DFT results

compound & symmetry & method & result & measured \\
\hline
Mg4CdZnN4 & P4/mmm & r²SCAN & average volume per atom 16.6 A^3/atom & - \\
AgCuF4 & P2_1/c, monoclinic & a test of r²SCAN's magnetic order (no splitting calculated) & HSE06-calculated average altermagnetic (AM) splitting of opposite-spin bands 0.000 eV & - \\
Na3B3OBr & I4/mmm, tetragonal & r²SCAN+rVV10 & average volume per atom 15.0 A^3/atom & - \\
RbPdF6 & R-3, rhombohedral & r²SCAN & calculated density 4.18 g/cm3; E_hull (compound itself excluded from the hull) -16 meV atom⁻¹; cohesive energy 3.06 eV atom⁻¹; total DOS at the Fermi energy 0.64 per eV per atom & - \\
CoCO3 & R-3c & r²SCAN+rVV10 & calculated band gap 1.51 eV & - \\
alpha-SnO & P4/nmm, tetragonal & optB86b-vdW & average volume per atom 17.7 A^3/atom & volume = 17.46 Å³/atom (diffraction) \\
SrGeOSe2 & P2_12_12_1, orthorhombic & HSE06+D3 & calculated direct band gap 3.42 eV; calculated density 4.86 g/cm3; E_hull (compound itself excluded from the hull) 81 meV atom⁻¹ & band gap = 3.16 eV (orthorhombic), density = 4.6 g/cm³ (orthorhombic, X-ray diffraction) \\
Cs2PdCl2F4 & I4/mmm, tetragonal & HSE06 & calculated direct band gap 2.95 eV & - \\